Task: estimate the DFT-LDA result for orthorhombic CsCN in Pmmn.
Answer: volume 27.9 Å³ per atom

Task: estimate the MVS result for orthorhombic Y2S2BrI in Pmm2 (remark: doubtful).
Answer: mean electron effective mass 0.75 electron masses

Task: estimate the r2SCAN+D3(BJ) result for orthorhombic CaLu2O4 in Cmcm.
Answer: formation energy -3.69 eV per atom

Task: estimate the EAM (force field) result for tetragonal Ti2MoCu in P4/mmm (remark: doubtful: it relaxed to a cell whose proportions differ from the given one's by over 8%).
Answer: elastic constant C44 83.70 GPa, Poisson's ratio (Hill average) 0.308, longitudinal speed of sound in a polycrystal 5.635 km/s, transverse speed of sound in a polycrystal 2.968 km/s and elastic Debye temperature 394.1 K

Task: estimate the r2SCAN meta-GGA result for orthorhombic Ga2O3 in Pbcn (+1% equibiaxial strain in (010)).
Answer: volume 9.5 Å³ per atom
As measured, unstrained Ga2O3 (C2/m) has a volume of 10.44 Å³/atom (273 K, diffraction).

Task: estimate the r2SCAN+D3(BJ)-ATM result for Sr2ScBiO6 in R-3 (remark: without LO-TO splitting).
Answer: highest zone-center phonon frequency 722 cm⁻¹

Task: estimate the r2SCAN meta-GGA result for hexagonal ScMoSnN in P6_3mc.
Answer: formation energy -0.78 eV per atom

Task: estimate the DFT (PBEsol) result for rhombohedral CaB2HfO6 in R-3c (-1.2% equibiaxial strain in (0001)) (remark: without LO-TO splitting).
Answer: highest zone-center phonon frequency 1251 cm⁻¹

Q: What does DFT-LDA give for tetragonal Na2AlH5 in P4/mmm?
A: The formation energy is -0.29 eV per atom.

Q: What does MACE-MPA-0 (machine-learned potential) give for hexagonal AuGa in P6_3/mmc?
A: The lowest optical phonon at the zone centre (negative if imaginary) is 34.05 cm⁻¹.

Task: estimate the DFT (PBEsol) result for HfIn in P4/nmm (remark: doubtful).
Answer: Drude plasma energy (along c) 3.700 eV and resistivity times mean free path, ρλ (along c) 22.82 10⁻¹⁶ Ω m²

Q: What does MACE-MPA-0 (machine-learned potential) give for NbMoCuAl5 in Pmm2?
A: The bulk modulus is 155 GPa.

Q: What does DFT (PBEsol) give for rhombohedral LaAuO2 in R-3m?
A: The volume is 18.9 Å³ per atom.

Q: What does DFT (PBEsol) give for rhombohedral LiFeZr2O6 in R3 (remark: doubtful)?
A: The mean electron effective mass is 3.49 electron masses.

Task: estimate the PET-OMat-S (machine-learned potential) result for cubic CrPdNi4 in F-43m (remark: not the ground state).
Answer: longitudinal speed of sound in a polycrystal 5.552 km/s, transverse speed of sound in a polycrystal 3.036 km/s and elastic Debye temperature 440.4 K

Q: What does r2SCAN meta-GGA give for orthorhombic Sc2TiRh3 in Cmmm?
A: The volume is 16.0 Å³ per atom.